Simulation summary

Formula; Space group; System; Theory; Remark; Ionisation energy [eV]; measured
rhombohedral ordered GaP0.2As0.8; R3m, no. 160; (11-20) face, 8.1 Å thick; HSE06+D3(BJ); -; 5.5; -
trigonal cadmium tin telluride CdSn2Te3; P-3m1, no. 164; (10-10) face, 7.8 Å thick; PBE; -; 4.6; -
vacancy-ordered double perovskite SnCs2Cl6; -; (110) face, 7.3 Å thick; PBEsol+D3(BJ); -; 6.9; -
rhombohedral BiSbTe3; R-3m, no. 166; 2D form, 3 monolayers; revPBE+D3(BJ); doubtful; 4.6; -
stishovite (SiO2); P42/mnm; (100) surface, 12.6 Å film; PBE; -; 8.6; SiO2 (amorphous): ionisation energy = 9.4 eV
HfO2; Pca21; (010) surface, 15.0 Å film; r2SCAN; -; 7.4; -
monoclinic lithium vanadium oxide Li2VO3; Cc, no. 9; (010) face, 8.5 Å thick; r2SCAN; -; 4.9; -
MnWO4; P2/c; (001) surface, 10.0 Å film; HSE06; -; 6.7; -
orthorhombic scandium aluminum nitride Sc2AlN3; Cmc2_1, no. 36; (100) face, 5.3 Å thick; PBEsol; -; 2.9; -
wurtzite GaP; P63mc; (11-20) surface, 3.9 Å film; PBEsol; -; 5.8; GaP (F-43m): ionisation energy = 6 eV (approximate)
rhombohedral ordered Ga0.5Al0.5P0.5Sb0.5; R3m, no. 160; (11-20) face, 6.2 Å thick; PBE; -; 4.9; -
trigonal gallium aluminum arsenide Ga2AlAs3; P3m1, no. 156; (11-20) face, 6.1 Å thick; PBE; -; 5.1; -
α-Ga2O3; -; (0001) face, 6.7 Å thick; PBEsol; -; 7.2; -
monoclinic ordered Sn0.5Ge0.5Sb2Te4; C2/m, no. 12; 2D form, 2 monolayers; LDA; -; 4.9; -
orthorhombic gallium sulfide Ga2S3; Imm2, no. 44; (100) face, 12.6 Å thick; LDA; -; 6.1; -
rhombohedral ordered ZnS0.5Se0.5; R3m, no. 160; (11-20) face, 4.0 Å thick; revPBE+D3(BJ); -; 5.9; -
rock-salt PbSe; -; (001) face, 12.5 Å thick; rSCAN; -; 4.7; -
Bi2InSbS2Te4; Pm; sheet, 2 layers; vdW-DF-cx; doubtful; 5.1; -
beta-GaS; P63/mmc; sheet, 2 layers; r2SCAN+D3(BJ); -; 6.2; GaS (P63/mmc): ionisation energy = 6.5 eV (ultraviolet photoemission in ultrahigh vacuum)
orthorhombic ordered Ge0.5Si0.5O2; Pmn2_1, no. 31; (100) face, 5.5 Å thick; LDA; -; 8.3; -
cubic copper oxide Cu2O; Pn-3m, no. 224; (111) face, 9.8 Å thick; PBEsol; -; 4.9; ionisation energy = 5.62 eV (cuprite, simple cubic, (111) face, 300 K, photoemission with 6 eV laser light)
trigonal AlGa2P2Sb; P3m1, no. 156; (11-20) face, 8.0 Å thick; PBE; -; 5.0; -
orthorhombic ordered SnS0.5Se0.5; Pmn2_1, no. 31; (100) face, 4.1 Å thick; PBE; -; 4.9; -
ZnTiO3; Pna21; (010) surface, 7.6 Å film; HSE06; -; 8.1; -